When GeSn2S5Se in #156 is calculated with HSEsol, the theoretical lowest direct band-gap energy E_dir is 1.452 eV.
We ran PBE0-1/3 on CsRbNa2Ti2O6 in #38 (+1.2% [100] uniaxial strain) and found that its theoretical lowest direct band-gap energy E_dir is 6.943 eV.
We ran LC-ωPBE on ZnAlSbTe in #160 (under uniaxial strain of +2% in the [1-100] direction, other dimensions fixed) and found that its theoretical lowest direct band-gap energy E_dir is 6.222 eV.
When LiNbO3-type ZnSnO3 in R3c (+1.5% uniaxial strain along [0001]) is calculated with DD-r2SCANH, the theoretical lowest direct band-gap energy E_dir is 4.039 eV. In experiments on unstrained ZnSnO3 (R3c), the band gap is 3.4 eV.
When GaAlN2 in #166 (+1.5% [0001] uniaxial strain) is calculated with DFT-HSE06, the theoretical lowest direct band-gap energy E_dir is 3.821 eV.
We ran B3LYP+SOC on BaN6 in #70 and found that its theoretical lowest direct band-gap energy E_dir is 5.346 eV, its isotropic shear modulus μ (Hill approximation) is 11.88 GPa, its VRH-averaged elastic modulus E is 31.44 GPa, its Voigt-Reuss-Hill Poisson ratio ν_VRH is 0.323, its longitudinal sound velocity v_l (polycrystalline) is 3.970 km s⁻¹ and its v_t (polycrystal) is 2.030 km s⁻¹.
We ran DFT-HSE06 on K2TeBr4I2 in #87 and found that its theoretical lowest direct band-gap energy E_dir is 2.835 eV, its hole effective mass m_h* harmonically averaged over directions is 1.084 mₑ, its isotropic shear modulus μ (Hill approximation) is 3.98 GPa, its VRH-averaged elastic modulus E is 10.19 GPa, its elastic stiffness constant C11 is 11.03 GPa and its elastic stiffness constant C12 is 3.52 GPa.
When TlCdRhCl6 in #149 is calculated with DFT-PBEsol, the theoretical lowest direct band-gap energy E_dir is 1.715 eV.
We ran DD-RSH-CAM on MgHg2Zn3S6 in #156 (P = 1.5 GPa) and found that its theoretical lowest direct band-gap energy E_dir is 2.398 eV.
We ran DFT-HSE06 on LaHgAsO in #129 and found that its theoretical lowest direct band-gap energy E_dir is 0.846 eV.
We ran GW (G0W0@r2SCAN) on SrGeTeO6 in #149 and found that its theoretical lowest direct band-gap energy E_dir is 6.240 eV.
When BaSrCaMoO6 in #216 is calculated with DD-r2SCANH, the theoretical lowest direct band-gap energy E_dir is 4.252 eV.
When Sc5Ga3N8 in #71 is calculated with DD-r2SCANH, the theoretical lowest direct band-gap energy E_dir is 1.802 eV.
When Be2Sn2P3As in #5 (-2.4% biaxial strain parallel to (001)) is calculated with DD-r2SCANH, the theoretical lowest direct band-gap energy E_dir is 1.609 eV.
We ran DFT-PBEsol on GaAl2P3 in #119 (P = 2 GPa) and found that its theoretical lowest direct band-gap energy E_dir is 1.718 eV.
We ran HSEsol+SOC on CdZn3Te4 in Pm and found that its theoretical lowest direct band-gap energy E_dir is 1.536 eV.
We ran HSE06+D3(BJ) on K3Ga3S3Te2Se in #157 (cell parameters taken from Tl3Ga3S3Te2Se) (remark: doubtful: a control may not isolate what it is meant to, or may not be quite as described) and found that its theoretical lowest direct band-gap energy E_dir is 1.339 eV.
When Na2ThP2 in P-3m1 (+1.5% uniaxial strain along [0001]) is calculated with r2SCAN+SOC, the theoretical lowest direct band-gap energy E_dir is 1.899 eV.
We ran PBEsol+U on Pb2HfTiO6 in #44 and found that its theoretical lowest direct band-gap energy E_dir is 1.864 eV.
We ran MS2 on Se in C2/m and found that its theoretical lowest direct band-gap energy E_dir is 0.920 eV. In the lab, Se (P3221) shows a smallest direct gap of 1.95 eV (at an unstated temperature).
We ran DSH+SOC on Mg4Hg2Te3S3 in #1 and found that its theoretical lowest direct band-gap energy E_dir is 2.222 eV.
We ran HSE06+D3(BJ) on Zr2SnPtSe8 in #156 (+2% biaxial strain parallel to (0001)) and found that its theoretical lowest direct band-gap energy E_dir is 0.974 eV, its strain energy E_s is 8.674 meV/atom and its mean biaxial stress (tension positive) is 2.940 GPa.
When Ag2PbBr4 in #12 (+1.5% biaxial strain parallel to (010)) is calculated with DFT-HSE06, the theoretical lowest direct band-gap energy E_dir is 3.642 eV.
We ran DFT-HSE06 on KSbS2 in #15 and found that its theoretical lowest direct band-gap energy E_dir is 2.330 eV. When KSbS2 (C2/c) is measured, the band gap is 1.67 eV (polycrystal, 300 K, database entry flagged as not calculated).
When PbZnTe2 in #115 is calculated with HISS, the theoretical lowest direct band-gap energy E_dir is 1.503 eV and the hole effective mass m_h* harmonically averaged over directions is 0.492 mₑ.
We ran DFT-HSE06 on Mg3Zn2O5 in R-3m and found that its theoretical lowest direct band-gap energy E_dir is 4.714 eV.
We ran MVS on GaSiTe3 in #12 and found that its theoretical lowest direct band-gap energy E_dir is 0.952 eV.
When K5AgO2S in #123 is calculated with DFT-HSE06, the theoretical lowest direct band-gap energy E_dir is 2.938 eV, the isotropic shear modulus μ (Hill approximation) is 11.86 GPa, the VRH-averaged elastic modulus E is 30.94 GPa, the elastic stiffness constant C11 is 48.32 GPa, the elastic stiffness constant C12 is 8.05 GPa and the elastic stiffness constant C13 is 16.23 GPa.
We ran DD-r2SCANH on Ga3AlP4 in #115 (+0.75% biaxial strain parallel to (001)) and found that its theoretical lowest direct band-gap energy E_dir is 2.259 eV.
When Ag2AlF5 in Immm is calculated with r2SCAN+D3(BJ)-ATM, the theoretical lowest direct band-gap energy E_dir is 2.069 eV.
We ran DFT-HSE06 on Rb2Se in #43 and found that its theoretical lowest direct band-gap energy E_dir is 2.715 eV.
We ran mBJ on AuPbCl3 in #6 and found that its theoretical lowest direct band-gap energy E_dir is 3.964 eV.